Crystal	Space group	Case	Method	Remark	Result	lab value
GST	Cm, no. 8	(010) surface, 9.0 Å film	MACE-MPA-0 (machine-learned potential)	doubtful: the cell's symmetry or starting geometry may have kept it from a lower structure	surface energy per unit area 0.14 J/m^2	-
ordered InAl0.5Ga0.5O3	R3, no. 146	-	RPBE+D3	-	ΔE_mix vs. R32 InAlO3 and R32 InGaO3 -1.347 meV atom⁻¹	-
LaCu2Ge2	I4/mmm	neutral Ge vacancy, 25-atom cell, from the pure elements	GGA-PBEsol	-	formation enthalpy 2.35 eV	-
LaBiScAlO6	R3	-	GGA-PBE	-	calculated bandgap 3.02 eV	-
CoAl3	P4/mmm, no. 123	neutral Al-site vacancy (13-fold site), 32-atom cell	GGA-PBE	-	near-Fermi-level density of states (DOS, window half-width ≈ 0.4 eV) 0.508 states/eV per atom	-
TiSiC2	P3m1, no. 156	(11-20) surface, 8.0 Å film	revPBE	doubtful: it includes the strain energy of another functional's geometry	surface energy per unit area 1.78 J/m^2	-
TiWO5	Pmn2_1, no. 31	(100) surface, 5.7 Å film	GGA-PBE	-	calculated bandgap 1.89 eV	-
SnAl2O4	Ama2, no. 40	-	SevenNet-0+D3(BJ) (machine-learned potential)	-	E_form -2.56 eV atom⁻¹	-
Si6Ge3CSn2	P1, no. 1	neutral antisite C on the Si sublattice (site 5 of 6), 36-atom cell	GGA-PBEsol	-	calculated energy separation between the highest filled and lowest empty states 0.000 eV	-
ordered CuIn0.5Al0.5O2	P-3m1, no. 164	(10-10) surface, 13.3 Å film	HSEsol	-	ionization potential 5.64 eV	-
α-quartz silica	P3_221, no. 154	-	GGA-PBEsol	-	V/N 12.9 Å^3/atom	volume = 12.56 Å³/atom (diffraction)
ordered Sc0.8In0.2N	C2/m, no. 12	(100) surface, 13.8 Å film	GGA-PBEsol	-	surface energy per unit area 3.31 J/m^2	-
FeAl6	Cmcm, no. 63	neutral interstitial B, 28-atom cell, Al-rich	GGA-PBEsol	-	formation enthalpy 1.52 eV	-
ordered Ge0.5Si2Sn0.5C2	R3m, no. 160	B replacing C (site 3 of 4), 25% B	r2SCAN meta-GGA	-	lattice parameter a 3.327 Å; c-axis length 42.98 Å; mean distance between the dopant and its 4 nearest neighbours 2.023 Å; change in average atomic volume 4.738 %	-
InGa3Al2As5N	Cm	-	GGA-PBE	-	crystal density 4.777 g/cm³; average nearest-neighbor distance 2.331 Å; lattice parameter a 20.74 Å; b-axis length 3.967 Å; c-axis length 6.477 Å; interaxial angle β in the conventional cell 90.33 °	-
TiGeO4	Pnc2, no. 30	-	GGA-PBE	-	V/N 10.0 Å^3/atom	-
simple hexagonal tin	-	-	GGA-PBE	-	V/N 28.2 Å^3/atom	Sn (I41/amd): volume = 27.05 Å³/atom (diffraction)
ordered Sn0.0625Si0.4375Ge0.5	F-43m, no. 216	-	GFN1-xTB (tight binding)	-	calculated bandgap 0.16 eV	-
HfMoP	P-62m	-	GGA-PBEsol	doubtful: the k-mesh, or the interpolation on it, may be too coarse	near-Fermi-level density of states (DOS, window half-width ≈ 0.2 eV) 0.392 states/eV per atom	-
cubic ReO3	Pm-3m	-	optB88-vdW	doubtful	near-Fermi-level density of states (DOS, window half-width ≈ 0.4 eV) 0.284 states/eV per atom	-
Zn3SeTe2	P3m1	(11-20) surface, 4.2 Å film	PET-MAD-S 1.6 (machine-learned potential)	-	surface energy per unit area 0.29 J/m^2	-
ordered KTa0.5Nb0.5O3	Fm-3m, no. 225	-	HSE06@PBE	-	calculated bandgap 3.67 eV	KTa0.5Nb0.5O3 (alloy): band gap = 3.6 eV
Sn7S2Se5	C2/m, no. 12	-	r2SCAN meta-GGA	doubtful: it includes the strain energy of another functional's geometry	E_form -0.41 eV atom⁻¹	-
Cu3TeS3Cl	R3m, no. 160	-	r2SCAN meta-GGA	-	calculated maximum bandgap in the neighbourhood of the Fermi energy 1.046 eV; calculated energy separation between the highest filled and lowest empty states 1.046 eV	-
tantalum disulfide	-	neutral Ta-site vacancy in a sheet, 36-atom cell	GGA-PBE	-	near-Fermi-level density of states (DOS, window half-width ≈ 0.4 eV) 0.354 states/eV per atom	-
ordered Ta0.5Nb0.5As0.5P0.5	Imm2, no. 44	(100) surface, 8.4 Å film	PET-MAD-S 1.6 (machine-learned potential)	-	surface energy per unit area 2.54 J/m^2	-
ordered Cs0.5Li0.5Br0.5Cl0.5	P4/nmm, no. 129	-	GGA-PBE	-	K_0 16 GPa	-
rocksalt yttrium nitride	-	(110) surface, 6.9 Å film	PET-MAD-S 1.6 (machine-learned potential)	-	surface energy per unit area 2.20 J/m^2	-
GST124	R3m, no. 160	neutral antisite Sb on the Ge sublattice, 28-atom cell, from the pure elements	rev-vdW-DF2	-	formation enthalpy 0.36 eV	-
Li2AgSn	Fm-3m, no. 225	(110) surface, 4.6 Å film	GGA-PBE	-	near-Fermi-level density of states (DOS, window half-width ≈ 0.2 eV) 0.438 states/eV per atom	-
magnesium oxide	Fm-3m, no. 225	(110) surface, 4.5 Å film	HSE06@PBE	-	conduction band minimum below the vacuum level 2.85 eV	MgO (rocksalt, Fm-3m): electron affinity = 0.85 eV (300 K)
MgCd2ZnS4	Amm2	-	HSE06@PBE	-	calculated bandgap 2.74 eV	-